Calculated properties

Task: estimate the PBEsol result for TiSi5C6 [P3m1] (+0.5% uniaxial strain along [11-20]).
Answer: a-axis lattice constant 3.114 Å, lattice constant c 15.44 Å, density 3.325 g/cm^3, average distance from each atom to its closest neighbor 1.902 Å, shortest Ti–neighbor distance in the first coordination shell 1.978 Å and maximum distance from Ti to its first-shell neighbors 2.059 Å

Task: estimate the PBEsol result for K$_{2}$TaNbO$_{6}$ [#6] (ε$_{biax}$ = -1.5% in the (001) plane).
Answer: a-axis lattice constant 3.946 Å, length of lattice vector b 3.920 Å, lattice constant c 8.129 Å, density 5.917 g/cm^3, average distance from each atom to its closest neighbor 2.096 Å and shortest K–neighbor distance in the first coordination shell 2.760 Å

In the lab, unstrained ZnS (F-43m) shows a = 5.41 Å (quoted from Landolt-Börnstein). In the lab, unstrained ZnS (sphalerite, F-43m) shows a density of 4 g/cm³ (298 K).
Q: What does r2SCAN give for zinc-blende ZnS [#216] (ε$_{biax}$ = -0.5% in the (111) plane)?
A: The a-axis lattice constant is 5.375 Å, the density is 4.169 g/cm^3, the average distance from each atom to its closest neighbor is 2.326 Å, the shortest Zn–neighbor distance in the first coordination shell is 2.326 Å, the maximum distance from Zn to its first-shell neighbors is 2.330 Å and the lattice strain Δd/d$_{0}$ of the (111) planes is 0.311 %.

Q: What does PBEsol give for Ga$_{3}$AlP$_{3}$As [#160] (ε$_{biax}$ = -3% in the (11$\bar{2}$0) plane)?
A: The a-axis lattice constant is 3.820 Å, the lattice constant c is 36.97 Å, the density is 4.205 g/cm^3, the average distance from each atom to its closest neighbor is 2.322 Å, the shortest As–neighbor distance in the first coordination shell is 2.370 Å and the maximum distance from As to its first-shell neighbors is 2.399 Å.

Q: What does LDA give for MnTiO$_{4}$ [#65] (ε$_{biax}$ = +0.8% in the (100) plane)?
A: The a-axis lattice constant is 6.261 Å, the length of lattice vector b is 6.383 Å, the lattice constant c is 2.887 Å, the density is 4.801 g/cm^3, the average distance from each atom to its closest neighbor is 1.882 Å and the shortest O–neighbor distance in the first coordination shell is 1.873 Å.

Q: What does PBEsol give for InGa2Al3N6 [P3m1] (-2.4% biaxial strain in the (11-20) plane)?
A: The a-axis lattice constant is 3.157 Å, the lattice constant c is 15.27 Å, the density is 5.174 g/cm^3, the average distance from each atom to its closest neighbor is 1.902 Å, the shortest N–neighbor distance in the first coordination shell is 1.852 Å and the maximum distance from N to its first-shell neighbors is 2.146 Å.

Task: estimate the PBE+D3(BJ) result for monoclinic ReMo3S8 [Pm].
Answer: a-axis lattice constant 5.464 Å, length of lattice vector b 3.138 Å, lattice constant c 12.12 Å, density 5.906 g/cm^3, average distance from each atom to its closest neighbor 2.391 Å and angle between the a and c axes of the conventional cell 98.62 degrees

Task: estimate the PBE result for Rb$_{2}$GeS$_{3}$ [#12] (ε$_{biax}$ = -0.5% in the (100) plane).
Answer: a-axis lattice constant 13.76 Å, length of lattice vector b 6.967 Å, lattice constant c 9.832 Å, density 2.936 g/cm^3, average distance from each atom to its closest neighbor 2.605 Å and shortest S–neighbor distance in the first coordination shell 2.187 Å

Task: estimate the PBEsol result for Y2ScAlO6 [P-6m2].
Answer: a-axis lattice constant 3.510 Å, lattice constant c 11.73 Å, density 4.586 g/cm^3, average distance from each atom to its closest neighbor 2.009 Å, shortest Al–neighbor distance in the first coordination shell 1.791 Å and maximum distance from Al to its first-shell neighbors 1.791 Å

Q: What does PBE give for ordered Ge$_{0.25}$Si$_{0.75}$O$_{2}$ [#65] (ε_[010] = -0.75%, uniaxial)?
A: The a-axis lattice constant is 6.041 Å, the length of lattice vector b is 6.052 Å, the lattice constant c is 5.512 Å, the density is 4.695 g/cm^3, the average distance from each atom to its closest neighbor is 1.792 Å and the shortest Si–neighbor distance in the first coordination shell is 1.776 Å.

Task: estimate the PBE+U result for TlCrTaO$_{6}$ [#46].
Answer: a-axis lattice constant 7.260 Å, length of lattice vector b 9.093 Å and lattice constant c 8.807 Å

Experiment gives AlAs (phase not stated) a density of 3760 kg/m³ (4 K).
Task: estimate the PBEsol result for SC16 AlAs.
Answer: a-axis lattice constant 6.946 Å, density 4.039 g/cm^3 and average distance from each atom to its closest neighbor 2.428 Å

Q: What does PBE give for Pb$_{2}$ZrTiO$_{6}$ [#25] (ε$_{biax}$ = +1.2% in the (010) plane)?
A: The a-axis lattice constant is 4.077 Å, the length of lattice vector b is 7.910 Å, the lattice constant c is 4.517 Å, the density is 7.403 g/cm^3, the average distance from each atom to its closest neighbor is 2.040 Å and the shortest Ti–neighbor distance in the first coordination shell is 1.743 Å.

Task: estimate the PBE result for InGaAlN3 [P3m1] (-1.5% biaxial strain in the (0001) plane).
Answer: a-axis lattice constant 3.242 Å, lattice constant c 8.216 Å, density 5.628 g/cm^3, average distance from each atom to its closest neighbor 1.958 Å, shortest Ga–neighbor distance in the first coordination shell 1.972 Å and maximum distance from Ga to its first-shell neighbors 1.986 Å

Q: What does r2SCAN give for MgZnHgTe$_{3}$ [#44] (ε$_{biax}$ = -2% in the (001) plane)?
A: The a-axis lattice constant is 4.415 Å, the length of lattice vector b is 4.431 Å, the lattice constant c is 19.64 Å, the density is 5.818 g/cm^3, the average distance from each atom to its closest neighbor is 2.722 Å and the shortest Hg–neighbor distance in the first coordination shell is 2.818 Å.

Experiment gives YCoGa5 (HoCoGa5-type tetragonal, P4/mmm) at ambient pressure a = 4.213, c = 6.793 Å (single crystal, 296 K, single-crystal X-ray diffraction).
Task: estimate the PBE result for YCoGa$_{5}$ [#123] (P = 3 GPa).
Answer: a-axis lattice constant 4.182 Å, lattice constant c 6.764 Å, density 6.969 g/cm^3, average distance from each atom to its closest neighbor 2.596 Å, shortest Co–neighbor distance in the first coordination shell 2.452 Å and maximum distance from Co to its first-shell neighbors 2.452 Å

Task: estimate the PBE+D3(BJ) result for WMoSe$_{2}$S$_{2}$ [#187].
Answer: a-axis lattice constant 3.213 Å, lattice constant c 12.40 Å, density 7.514 g/cm^3 and average distance from each atom to its closest neighbor 2.469 Å

Q: What does r2SCAN give for ordered Sn$_{0.125}$Si$_{0.875}$C [#156] (ε$_{biax}$ = +1.6% in the (0001) plane)?
A: The a-axis lattice constant is 3.187 Å, the lattice constant c is 20.58 Å, the density is 3.772 g/cm^3, the average distance from each atom to its closest neighbor is 1.900 Å, the shortest C–neighbor distance in the first coordination shell is 1.850 Å and the maximum distance from C to its first-shell neighbors is 2.054 Å.

Measurements on AlN (F-43m) find a = 4.38 Å (zincblende, metastable polytype). Measurements on AlN (hexagonal, P63mc) find a density of 3.26 g/cm³ (theoretical).
Task: estimate the PBE result for AlN [F-43m].
Answer: a-axis lattice constant 4.406 Å, density 3.182 g/cm^3, average distance from each atom to its closest neighbor 1.908 Å, shortest N–neighbor distance in the first coordination shell 1.908 Å and maximum distance from N to its first-shell neighbors 1.908 Å

Task: estimate the PBE result for Co$_{2}$AgAl$_{3}$ [#8] (P = 3 GPa).
Answer: a-axis lattice constant 9.143 Å, length of lattice vector b 2.810 Å, lattice constant c 6.514 Å, density 6.370 g/cm^3, average distance from each atom to its closest neighbor 2.449 Å and shortest Ag–neighbor distance in the first coordination shell 2.510 Å

Task: estimate the PBE+U result for SrCoSi$_{2}$O$_{6}$ [#15].
Answer: a-axis lattice constant 9.968 Å, length of lattice vector b 9.254 Å, lattice constant c 5.344 Å and angle between the a and c axes of the conventional cell 104.1 degrees

Measurements on unstrained Ge3Bi2Te6 (R3m) find a density of 7.15 g/cm³ (directly measured density). Measurements on unstrained Ge3Bi2Te6 (R3m) find a = 4.273 Å (powder X-ray diffraction).
Task: estimate the r²SCAN+rVV10 result for Ge3Bi2Te6 [R3m] (+1% biaxial strain in the (0001) plane).
Answer: a-axis lattice constant 4.286 Å, lattice constant c 63.96 Å, density 6.860 g/cm^3, average distance from each atom to its closest neighbor 2.948 Å, shortest Te–neighbor distance in the first coordination shell 2.826 Å and maximum distance from Te to its first-shell neighbors 3.286 Å

Q: What does r²SCAN+D3(BJ) give for MoReSe2Te2 [P3m1]?
A: The a-axis lattice constant is 3.463 Å, the lattice constant c is 13.23 Å, the density is 8.405 g/cm^3 and the average distance from each atom to its closest neighbor is 2.585 Å.

Experimentally, unstrained BN (h-BN, P63/mmc) has a = 2.504, c = 6.66 Å (298 K, X-ray structural analysis). Experimentally, unstrained BN (hexagonal, P63/mmc) has a density of 2.27 g/cm³ (theoretical density).
Q: What does rev-vdW-DF2 give for h-BN [P63/mmc] (+2.4% uniaxial strain along [1-100])?
A: The a-axis lattice constant is 2.552 Å, the lattice constant c is 6.555 Å, the density is 2.262 g/cm^3, the average distance from each atom to its closest neighbor is 1.456 Å, the shortest B–neighbor distance in the first coordination shell is 1.456 Å and the maximum distance from B to its first-shell neighbors is 1.477 Å.

In experiments on Cs2SiF6 (Fm-3m), a = 8.919 Å (298 K, powder X-ray diffractometer).
Q: What does PBEsol give for Cs$_{2}$SiF$_{6}$ [#225]?
A: The a-axis lattice constant is 8.835 Å, the density is 3.929 g/cm^3, the average distance from each atom to its closest neighbor is 2.040 Å, the shortest Cs–neighbor distance in the first coordination shell is 3.162 Å and the maximum distance from Cs to its first-shell neighbors is 3.162 Å.

Q: What does PBE give for CoNiAl$_{2}$ [#25]?
A: The a-axis lattice constant is 2.693 Å, the length of lattice vector b is 3.655 Å, the lattice constant c is 5.047 Å, the density is 5.735 g/cm^3, the average distance from each atom to its closest neighbor is 2.453 Å and the shortest Al–neighbor distance in the first coordination shell is 2.446 Å.

Experiment gives unstrained SrHfO3 (perovskite) a density of 7.74 g/cm³ (from unit-cell volume).
Q: What does PBE give for tetragonal SrHfO3 [I4/mcm] (+3% biaxial strain in the (001) plane)?
A: The a-axis lattice constant is 5.952 Å, the lattice constant c is 8.213 Å, the density is 7.170 g/cm^3, the average distance from each atom to its closest neighbor is 2.214 Å, the shortest O–neighbor distance in the first coordination shell is 2.053 Å and the maximum distance from O to its first-shell neighbors is 2.135 Å.

Task: estimate the PBE result for WTiSi$_{2}$ [#187].
Answer: a-axis lattice constant 2.965 Å, lattice constant c 7.888 Å, density 7.958 g/cm^3 and average distance from each atom to its closest neighbor 2.595 Å

Task: estimate the PBE result for AuIn [#123].
Answer: a-axis lattice constant 3.781 Å, lattice constant c 2.980 Å, density 12.15 g/cm^3, average distance from each atom to its closest neighbor 2.980 Å, shortest In–neighbor distance in the first coordination shell 2.980 Å and maximum distance from In to its first-shell neighbors 3.061 Å

Task: estimate the PBEsol result for ordered Hf$_{0.25}$Zr$_{0.75}$O$_{2}$ [#111] (ε$_{biax}$ = -1% in the (110) plane).
Answer: a-axis lattice constant 5.056 Å, lattice constant c 5.113 Å, density 7.371 g/cm^3, average distance from each atom to its closest neighbor 2.065 Å, shortest Hf–neighbor distance in the first coordination shell 2.042 Å and maximum distance from Hf to its first-shell neighbors 2.055 Å

Task: estimate the PBE+D3(BJ) result for FeNbAs2Cl2 [P-6m2] (+1% biaxial strain in the (0001) plane).
Answer: a-axis lattice constant 3.118 Å, lattice constant c 12.82 Å, density 5.683 g/cm^3, average distance from each atom to its closest neighbor 2.464 Å, shortest As–neighbor distance in the first coordination shell 2.403 Å and maximum distance from As to its first-shell neighbors 2.403 Å

Task: estimate the PBE result for BaCo$_{2}$AsPO$_{8}$ [#146].
Answer: a-axis lattice constant 4.903 Å, lattice constant c 24.48 Å, density 4.782 g/cm^3 and average distance from each atom to its closest neighbor 1.803 Å